Simulation summary

## WMoGe2Si2(100) (Cmmm, no. 65), d_slab = 9.3 Å
r2SCAN meta-GGA results
E_vac − E_F: 4.35 eV

## 4H-Ag (P63/mmc), (10-10) surface, 5.1 Å film
DFT (PBE) results
E_vac − E_F: 4.50 eV
expt.: Ag (Fm-3m): work function = 4.5 eV (approximate value)

## MoReS3Se (Pm), sheet, 1 layer
r2SCAN+rVV10 results
remark: doubtful
E_vac − E_F: 4.31 eV

## PdNi (R-3m), (10-10) surface, 4.6 Å film
vdW-DF2 results
E_vac − E_F: 5.07 eV

## FePTe3, neutral P-on-Te antisite in a sheet, 30-atom cell
DFT (PBE) results
E_vac − E_F: 4.43 eV

## B20 NiSi (P213), (110) surface, 9.5 Å film
DFT (PBE) results
E_vac − E_F: 4.73 eV
expt.: NiSi (Pnma): work function = 4.84 eV

## Nb4V2C3N3(100) (C2/m, no. 12), d_slab = 4.6 Å
DFT (PBEsol) results
E_vac − E_F: 4.12 eV

## TiWNi4(100) (C2/m, no. 12), d_slab = 15.4 Å
DFT (PBEsol) results
E_vac − E_F: 4.98 eV

## W2MoSi6(001) (C222, no. 21), d_slab = 19.8 Å
DFT (PBEsol) results
E_vac − E_F: 4.29 eV

## YVRu2(110) (P4/mmm, no. 123), d_slab = 8.7 Å
DFT (PBEsol) results
E_vac − E_F: 3.70 eV

## indium metal, (110) film, thickness ≈ 13 Å, W substituted for the outermost In
PW91 results
E_vac − E_F: 5.13 eV

## FeCoPd2 (Pmmm), (110) surface, 4.4 Å film
r2SCAN meta-GGA results
E_vac − E_F: 4.72 eV

## AuAg(11-20) (P-6m2, no. 187), d_slab = 7.2 Å
DFT (PBE) results
E_vac − E_F: 4.62 eV

## PtCdPb, (110) film, approximately 9 Å thick
DFT (PBEsol) results
E_vac − E_F: 4.27 eV

## BaCoMnGe2(010) (Fdd2, no. 43), d_slab = 5.3 Å
DFT (PBE) results
E_vac − E_F: 2.73 eV

## zinc-blende tantalum(IV) carbide(110), d_slab = 10.1 Å
DFT (PBEsol) results
E_vac − E_F: 4.09 eV
expt.: TaC (Fm-3m): work function = 4.38 eV

## hafnium(III) nitride(10-10) (P63/mmc, no. 194), d_slab = 8.1 Å
DFT (PBEsol) results
E_vac − E_F: 3.81 eV
expt.: HfN (Fm-3m): work function = 3.7 eV

## ZrGeTe(100) (P4/nmm, no. 129), d_slab = 3.9 Å
DFT-LDA results
E_vac − E_F: 4.68 eV

## B2 CoFe(110), d_slab = 9.9 Å
DFT-LDA results
E_vac − E_F: 5.21 eV

## L21 Ni2MgSn(110), d_slab = 6.5 Å
r2SCAN meta-GGA results
E_vac − E_F: 4.32 eV

## tantalum(IV) selenide (P63/mmc, no. 194), sheet, 3 layers thick
r2SCAN meta-GGA results
E_vac − E_F: 5.55 eV
expt.: TaSe2 (P63/mmc): work function = 5.5 eV (film, 4 layers, in-situ ultraviolet photoemission)

## ThAgPO (P4/nmm), (100) surface, 7.9 Å film
DFT (PBEsol) results
E_vac − E_F: 3.28 eV

## FeNiP4 (P2/m), (110) surface, 7.5 Å film
DFT-LDA results
remark: doubtful
E_vac − E_F: 5.42 eV

## RhCuAl4 (I422), (100) surface, 8.9 Å film
DFT (PBEsol) results
E_vac − E_F: 4.17 eV

## rock-salt scandium(III) nitride(001) (Fm-3m, no. 225), d_slab = 15.8 Å
DFT (PBE) results
E_vac − E_F: 3.57 eV

## PtNiSi2 (Pmc21), (010) surface, 17.6 Å film
DFT (PBEsol) results
E_vac − E_F: 4.60 eV

## Mo3S4Se2, point defect As_S (site 4 of 4) in a sheet, substitution level 1/12
DFT-LDA results
remark: doubtful
E_vac − E_F: 6.18 eV

## ScGe2SbSe5 (P3m1, no. 156), sheet, 2 layers thick
rev-vdW-DF2 results
remark: doubtful
E_vac − E_F: 6.40 eV

## marcasite-type ruthenium ditelluride(010) (Pnnm, no. 58), d_slab = 16.0 Å
DFT (PBEsol) results
E_vac − E_F: 4.59 eV

## Cr (Im-3m), (001) surface, 9.9 Å film
rev-vdW-DF2 results
remark: doubtful
E_vac − E_F: 4.35 eV
expt.: Cr (bcc, Im-3m): work function = 4.6 eV

## L12 Fe3Ga(111), d_slab = 6.2 Å
r2SCAN+rVV10 results
E_vac − E_F: 4.86 eV

## TaP (P-6m2), (11-20) surface, 9.9 Å film
DFT (PBE) results
E_vac − E_F: 4.19 eV